Calculated properties

GaO (space group P4<sub>1</sub>2<sub>1</sub>2) by PBEsol => V/N 16 Å3/atom
In2HfCl2Br4 (space group C2/m) by PBEsol => V/N 30 Å3/atom
Ca<sub>2</sub>PN<sub>3</sub> (space group Cmce) by PET-OMAD-S (machine-learned potential) => V/N 12 Å3/atom
MgLa2Zn3 (space group P4/mmm) by vdW-DF3-opt2 => V/N 23 Å3/atom
Cu<sub>2</sub>SO<sub>5</sub> (space group C2/m) by PBEsol => V/N 12 Å3/atom [measured: volume 11.94 Å³/atom (diffraction)]
Ta3V2C5 (space group C2/m) by r²SCAN => V/N 10 Å3/atom
LaRh<sub>2</sub>O<sub>6</sub> (space group P-31m) by SOGGA => V/N 13 Å3/atom
Ba<sub>3</sub>SrSb<sub>4</sub>H<sub>4</sub> (space group P1) by PET-OMat-S (machine-learned potential) => V/N 29 Å3/atom
Zn<sub>5</sub>SeTe<sub>4</sub> (space group I-4m2) by Stillinger-Weber (force field) => V/N 27 Å3/atom
Cd<sub>2</sub>HgSSe<sub>2</sub> (space group P3m1) by HSE06 => V/N 28 Å3/atom
W2NiP3 (space group C2/m) by PET-OMat-S (machine-learned potential) => V/N 14 Å3/atom
RbTlIn<sub>2</sub>I<sub>4</sub> (space group P2/m) by HSE06 => V/N 46 Å3/atom
Ba<sub>2</sub>CN<sub>2</sub>BrI (space group P1) by PET-MAD-S 1.6 (machine-learned potential) => V/N 29 Å3/atom
In<sub>2</sub>TeSe (space group Cm) by HSE06+D3 => V/N 31 Å3/atom
RbScS<sub>2</sub> (space group R3m) by HSE06 => V/N 24 Å3/atom [measured: RbScS2 (R-3m): volume 23.98 Å³/atom (293 K, diffraction)]
Sc5TiIn6 (space group Immm) by r²SCAN => V/N 22 Å3/atom